Q: What does WC give for the neutral point defect V_C (next to 6 Ta) in Ta2NbC3 (P-3m1) (supercell of 24 atoms)?
A: The density of states within about 0.4 eV of the Fermi level is 0.363 states/eV per atom.

Task: estimate the SCAN result for the neutral point defect Se_i in GeSb2Se4 (R-3m) (supercell of 28 atoms).
Answer: density of states within about 0.4 eV of the Fermi level 0.406 states/eV per atom

Task: estimate the MS2 result for SrAg2 (Imma).
Answer: density of states within about 0.4 eV of the Fermi level 0.383 states/eV per atom

Q: What does DFT-r2SCAN give for Be4ReGa (F-43m)?
A: The density of states within about 0.4 eV of the Fermi level is 0.456 states/eV per atom.

Q: What does DFT-PBEsol give for Mn3Sn (P6_3/mmc)?
A: The density of states within about 0.4 eV of the Fermi level is 1.091 states/eV per atom, the spin polarisation near the Fermi level is 27.50 % and the largest spin moment on one atom is 1.657 μB.
Experimentally, it has an ordered moment of 3 μB (for Mn, by neutron diffraction).

Task: estimate the DFT-PBE result for Cr3CuC (Pm-3m) (remark: doubtful: the average over energy may be far from the value at the Fermi level itself, and can even change the other way).
Answer: density of states within about 0.4 eV of the Fermi level 1.294 states/eV per atom

Task: estimate the DFT-PBEsol result for TiNbSi4 (F222).
Answer: density of states within about 0.4 eV of the Fermi level 0.280 states/eV per atom

Q: What does DFT-PBE give for CoCu (P4/mmm)?
A: The density of states within about 0.4 eV of the Fermi level is 1.008 states/eV per atom, the spin polarisation near the Fermi level is -67.02 % and the largest spin moment on one atom is 1.673 μB.

Task: estimate the vdW-DF-cx result for the point defect Hf_Nb in SbNbS4 (P-6m2) (1-in-4 replacement).
Answer: density of states within about 0.4 eV of the Fermi level 0.583 states/eV per atom

Task: estimate the DFT-PBEsol result for a two-dimensional structure of NbSn3S8 (remark: doubtful).
Answer: density of states within about 0.4 eV of the Fermi level 0.267 states/eV per atom

Q: What does DFT-r2SCAN give for TaMoCN (P-6m2)?
A: The density of states within about 0.4 eV of the Fermi level is 0.412 states/eV per atom.

Q: What does DFT-r2SCAN give for the neutral point defect V_S (next to 2 Sn and 1 Ti) in TiSn3S4Se4 (C2/m) (supercell of 24 atoms)?
A: The density of states within about 0.4 eV of the Fermi level is 0.167 states/eV per atom.

Q: What does PBE+D3(BJ) give for Be (P6_3/mmc)?
A: The density of states within about 0.4 eV of the Fermi level is 0.067 states/eV per atom.

Q: What does DFT-PBEsol give for a neutral Nb-on-Co antisite in TaNbCo4 (F-43m) (24-atom cell)?
A: The density of states within about 0.4 eV of the Fermi level is 1.336 states/eV per atom.

Q: What does TPSS give for Ti2SiGe (Pmma)?
A: The density of states within about 0.4 eV of the Fermi level is 0.646 states/eV per atom.

Task: estimate the DFT-PBE result for the neutral point defect V_Na (3-fold site) in Na6GeSe (P-6m2) (supercell of 24 atoms).
Answer: density of states within about 0.4 eV of the Fermi level 0.217 states/eV per atom

Task: estimate the rSCAN result for MoN (P6_3/mmc).
Answer: density of states within about 0.4 eV of the Fermi level 0.383 states/eV per atom

Task: estimate the WC result for Nb3CN2 (I4/mmm).
Answer: density of states within about 0.4 eV of the Fermi level 0.453 states/eV per atom

Task: estimate the DFT-PBE result for a neutral C vacancy (site 1 of 4) in GeSi4C4Sn (Cm) (30-atom cell).
Answer: density of states within about 0.4 eV of the Fermi level 0.185 states/eV per atom

Q: What does AM05 give for the neutral point defect Co_Ni in CoNiSi4 (R-3m) (supercell of 24 atoms)?
A: The density of states within about 0.4 eV of the Fermi level is 0.229 states/eV per atom.

Q: What does vdW-DF2 give for rutile-type CrO2?
A: The density of states within about 0.4 eV of the Fermi level is 0.287 states/eV per atom, the spin polarisation near the Fermi level is 99.53 % and the largest spin moment on one atom is 2.084 μB.

Q: What does DFT-r2SCAN give for ordered Hf0.5Ti0.5N (P3m1)?
A: The density of states within about 0.4 eV of the Fermi level is 0.338 states/eV per atom.

Q: What does DFT (LDA) give for the neutral point defect V_C (next to 3 Nb and 3 Ti) in NbTi3C4 (R-3m) (supercell of 32 atoms)?
A: The density of states within about 0.4 eV of the Fermi level is 0.258 states/eV per atom.

Q: What does DFT-PBEsol give for the point defect Si_Ge (site 8 of 9) in ordered Sn0.1Ge0.9 (Cm) (1-in-27 replacement)?
A: The density of states within about 0.4 eV of the Fermi level is 0.067 states/eV per atom.